DFT results

Hg₃S₂Se in P3m1, no. 156 was studied in DFT (LDA), where its lowest optical phonon frequency at Γ (imaginary shown as negative) equals 12.65 1/cm.

rutile NiF₂ (uniaxial strain ∥ [110]: +1.6%) was studied in mBJ, where its computed direct band gap equals 6.298 eV. In the lab, unstrained NiF2 (P42/mnm) shows a band gap of 9.0 eV.

NaCu3Ru2S6 in C2/m was studied in WC, where its heat of formation equals -0.28 eV atom⁻¹.

Zn₄LaLiGe₄ in P4mm, no. 99 was studied in DFT-PBEsol, where its near-Fermi-level density of states (DOS, window half-width ≈ 0.2 eV) equals 0.193 states/eV per atom.

Ag was studied in DFT (LDA), where its volume equals 16.3 Å³/atom. Experiment gives it a volume of 17.06 Å³/atom (diffraction).

Within DFT-PBE, SiC in Imm2 (-1.5% biaxial strain in the (001) plane) (remark: doubtful: the gap is so narrow that the bands may be crossed or inverted) is found to have a computed electronic band gap of 0.13 eV. Measurements on unstrained SiC (phase not stated) find a band gap of 2.3 eV (298 K, one of two polymorphs).

CuGaSe2 in Pmn21 (+2% biaxial strain in the (100) plane) was studied in DFT (LDA), where its volume equals 21.6 Å³/atom. As measured, unstrained CuGaSe2 (I-42d) has a volume of 21.76 Å³/atom (293 K, diffraction).

Within HSE06@PBE, GeSiO₄ in Cc, no. 9 (under biaxial strain of -1% in the (100) plane) is found to have a computed electronic band gap of 6.64 eV.

Within DFT-HSE06, cubic BiAgCs₂Br₆ (under biaxial strain of -0.8% in the (001) plane) is found to have a computed electronic band gap of 1.99 eV. Experiment gives unstrained BiAgCs2Br6 (cubic double perovskite, Fm-3m) a band gap of 2.12 eV (single crystal, 300 K, UV-visible absorption).

Within DFT-PBEsol, Li₄NH in I4₁/a, no. 88 is found to have a lowest optical phonon frequency at Γ (imaginary shown as negative) of 174.1 1/cm, an average high-frequency dielectric constant of 5.324, a directionally averaged long-wavelength refractive index of 2.307 and a birefringence (ne − no) of -0.142.

FePt2Cu in P4/mmm was studied in WC (remark: not the ground state), where its magnetic moment per atom equals 0.99 μB per atom.

GaInN₂ in P4̄m2, no. 115 was studied in SevenNet-l3i5 (machine-learned potential), where its volume equals 13.8 Å³/atom.

AlB2-type TaB₂ was studied in DFT (LDA), where its volume equals 8.9 Å³/atom. In the lab, TaB2 (P6/mmm) shows a volume of 8.93 Å³/atom (diffraction).

IrCo₂RuSi₈ in R3m, no. 160 was studied in PET-OMat-S (machine-learned potential), where its volume equals 14.2 Å³/atom.

demicheleite-(Br) (BiSBr) in Pnma, no. 62 (uniaxial strain ∥ [001]: -1.2%) was studied in PBE+D3(BJ), where its unit-cell edge length a equals 8.187 angstrom, its b lattice parameter equals 4.069 angstrom, its cell parameter along the c axis equals 9.601 angstrom, its crystal density equals 6.666 g/cm3, its mean NN distance equals 2.766 angstrom and its smallest first-neighbour distance of bromine equals 3.040 angstrom. As measured, BiSBr (Pnma) has a = 8.02, b = 4.01, c = 9.7 Å (diffraction, on the paper's own axes). As measured, unstrained BiSBr (Pnma) has a density of 6.83 g/cm³ (298 K, X-ray).

WMo3S8 in P-6m2 (+1% biaxial strain in the (0001) plane, other dimensions held) was studied in GFN1-xTB (tight binding) (remark: doubtful: it relaxed to a cell whose proportions differ from the given one's by over 8%), where its computed direct band gap equals 0.771 eV.

Within DFT (LDA), wurtzite BN (uniaxial strain ∥ [11̄00]: +1.2%) is found to have a conduction-band effective mass of 0.41 mₑ.

Ru₄GeSi₃ in R3, no. 146 was studied in LAK, where its computed direct band gap equals 0.450 eV.

Cd₆TeS₂Se₃ in C2, no. 5 was studied in PBE0@PBE, where its computed electronic band gap equals 2.13 eV.

tetragonal BiOCl in P4/nmm, no. 129 (uniaxial strain ∥ [110]: +3%) was studied in PBE+D3(BJ), where its strain-induced change in total energy equals 6.390 meV per atom and its σ (uniaxial, tension positive) equals 3.681 GPa.

Within PET-OMAD-S (machine-learned potential), SnGeTe₂ in P4/mmm, no. 123 is found to have a volume of 28.3 Å³/atom.

Al₅InN₆ in P3m1, no. 156 (pressure: 15 GPa) was studied in DFT-PBEsol, where its unit-cell edge length a equals 3.102 angstrom, its cell parameter along the c axis equals 15.10 angstrom, its crystal density equals 4.406 g/cm3, its mean NN distance equals 1.867 angstrom, its smallest first-neighbour distance of nitrogen equals 1.835 angstrom and its maximum distance from N to its first-shell neighbors equals 2.023 angstrom.

Within vdW-DF-C09, Ga₃Cd₅ in Pmmm, no. 47 (under biaxial strain of +3% in the (010) plane) is found to have a near-Fermi-level density of states (DOS, window half-width ≈ 0.2 eV) of 0.347 states/eV per atom.

Within PBE+D3(BJ), In2Ga2SSe3 in P3m1 (-1% uniaxial strain along [11-20]) is found to have a strain-induced change in total energy of 0.569 meV per atom and a σ (uniaxial, tension positive) of -0.700 GPa.